DFT results

According to MS-PBEl, ordered Zr0.5Ti0.5PtSi2 (space group Amm2) (1/1 SL) (remark: doubtful: it includes the strain energy of another functional's geometry) has a formation energy of -0.72 eV/atom.
According to r2SCAN, ordered Sc2ZnSe0.5S0.5 (space group Amm2) (1/1 SL) has a formation energy of -1.18 eV/atom.
According to r2SCAN, ordered Mo0.5W0.5Co4Pt (space group Pmn21) (2/2 SL) (remark: doubtful) has a formation energy of -0.02 eV/atom.
According to RPA@r2SCAN, NbPd2 (space group Immm) has a formation energy of -0.47 eV/atom.
According to PBEsol, Zr2Al3 (space group Fdd2) has a formation energy of -0.53 eV/atom. Measurements on it find a formation enthalpy of -298 kJ/mol (orthorhombic Al3Zr2 type (oF40), 298 K, solution calorimetry in liquid Al).
At the PBEsol level, Ba2ScBiN6 (space group P4/mmm) (2/2 SL) shows a formation energy of 0.36 eV/atom.
According to LDA, Ca2MoSeO8 (space group I-4) (1/1 SL) (remark: doubtful: it includes the strain energy of another functional's geometry) has a formation energy of -2.42 eV/atom.
At the RPA@PBEsol level, MnFe (space group Pm-3m) (remark: doubtful: it includes the strain energy of another functional's geometry) shows a formation energy of 0.12 eV/atom.
According to PET-OMat-S (machine-learned potential), ordered Pd3Al0.5In0.5 (space group R-3m) (2/2 SL) has a formation energy of -0.52 eV/atom.
According to r2SCAN, FeCoPt6 (space group Fm-3m) (1 + 1 superlattice) has a formation energy of -0.22 eV/atom.
At the PBEsol level, MnFeCo2Ge2 (space group P21/c) (2 + 2 superlattice) shows a formation energy of -0.19 eV/atom.
According to optPBE-vdW, BaPd2Ga (space group R-3m) (remark: doubtful: it includes the strain energy of another functional's geometry) has a formation energy of -0.69 eV/atom.
At the r2SCAN level, TiBr2I2 (space group Cmmm) (remark: doubtful: it includes the strain energy of another functional's geometry) shows a formation energy of -1.22 eV/atom.
According to PBEsol, Mn2Ir5Rh5 (space group Pmma) (2/2 SL) has a formation energy of -0.09 eV/atom.
At the PBEsol level, La2CuAuIn2Ga4 (space group Pmm2) (1/1 SL) shows a formation energy of -0.57 eV/atom.
According to r2SCAN, Hf3Zr3Pt4Ni2 (space group P-1) (2 + 2 superlattice) has a formation energy of -0.95 eV/atom.
According to PBEsol, In4AlBP2Bi4 (space group C222) (2/2 SL) has a formation energy of 0.17 eV/atom.
According to PBEsol, CrMoB (space group P4/nbm) (2/2 SL) has a formation energy of -0.36 eV/atom.
At the MS1 level, Ti2As (space group I4/mmm) (remark: doubtful: it includes the strain energy of another functional's geometry) shows a formation energy of -0.89 eV/atom.
At the r2SCAN+D3(BJ)-ATM level, ordered Cs0.5Rb0.5HTe (space group Pm) (1/1 SL) shows a formation energy of -0.66 eV/atom.
At the LAK level, Cr2CN (space group P-6m2) (1 + 1 superlattice) (remark: doubtful: it includes the strain energy of another functional's geometry) shows a formation energy of 0.04 eV/atom.
At the r2SCAN level, ordered Ta0.5Nb0.5Mo4 (space group P4/m) (1/1 SL) shows a formation energy of -0.09 eV/atom.
According to PET-OMat-S (machine-learned potential), La4Pd4CuAg (space group Pmmm) (1/1 SL) has a formation energy of -0.64 eV/atom.
At the OFR2 level, PtPdNiGa (space group Pmmm) (remark: doubtful: it includes the strain energy of another functional's geometry) shows a formation energy of -0.41 eV/atom.